r2SCANh gives Ruddlesden-Popper Ba2ZrS4 a theoretical band-gap energy of 1.45 eV.
HSE06 gives ZnNiF6 in No. 148 a theoretical band-gap energy of 3.70 eV.
DD-r2SCANH with spin-orbit coupling predicts that glaserite-type Rb3Lu(PO4)2 has a theoretical band-gap energy of 8.80 eV.
HSE06 gives Rb2K4Te3 in No. 139 a theoretical band-gap energy of 2.81 eV.
HSE06 predicts that PHI2 in No. 2 has a theoretical band-gap energy of 2.58 eV.
DD-r2SCANH with spin-orbit coupling predicts that LuBi(BO3)2 in R-3 has a theoretical band-gap energy of 5.40 eV.
r2SCANh predicts that AgAl3S5 in No. 156 has a theoretical band-gap energy of 0.00 eV.
HSE06 predicts that Be3Ga2B2S9 in No. 1 has a theoretical band-gap energy of 3.69 eV.
r2SCAN+rVV10 predicts that RbY2SbS5 in P3 has a theoretical band-gap energy of 1.05 eV.
HSE06 gives Rb2K2PdH4 in No. 139 a theoretical band-gap energy of 1.54 eV.
r2SCAN+U gives K3CeF6 in No. 225 a theoretical band-gap energy of 1.34 eV.
HSE06 predicts that Hg2SiO3(CO3) in Pmc21 has a theoretical band-gap energy of 3.48 eV.
HSE06 predicts that Li2CaC in No. 166 has a theoretical band-gap energy of 0.00 eV.
HSE06 gives HgP2N4 in No. 82 a theoretical band-gap energy of 3.62 eV.
r2SCANh gives LiB3O5 in Cm a theoretical band-gap energy of 5.75 eV. In experiments on LiB3O5 (Pna21), the band gap is 7.78 eV (298 K, direct).
an optimally tuned hybrid with spin-orbit coupling predicts that cadmium thiogallate (CdGa2S4) has a theoretical band-gap energy of 3.94 eV. Experiment gives it a band gap of 3.44 eV (single crystal, photoelectric measurements).
r2SCAN+U gives Cs2MgMnF6 in No. 186 a theoretical band-gap energy of 5.14 eV.
r2SCAN gives ZrPd2Zn in Fm-3m a theoretical band-gap energy of 0.00 eV.
G0W0 with spin-orbit coupling predicts that Rb2I3Br3 in No. 31 has a theoretical band-gap energy of 3.67 eV.
HSE06 predicts that LiCuHgCl4 in I-4 has a theoretical band-gap energy of 2.23 eV.
r2SCAN predicts that Rh2PtGa in I4/mcm has a theoretical band-gap energy of 0.00 eV.
HSEsol gives Ge3Te2S4 in No. 43 a theoretical band-gap energy of 2.36 eV.
r2SCAN predicts that ZrTi3Ni12 in No. 164 has a theoretical band-gap energy of 0.00 eV.
DD-r2SCANH with spin-orbit coupling predicts that CoSbS in No. 198 has a theoretical band-gap energy of 1.02 eV. Experimentally, CoSbS (Pbca) has a band gap of 0.69 eV (polycrystal, Arrhenius slope of the intrinsic resistivity above 700 K).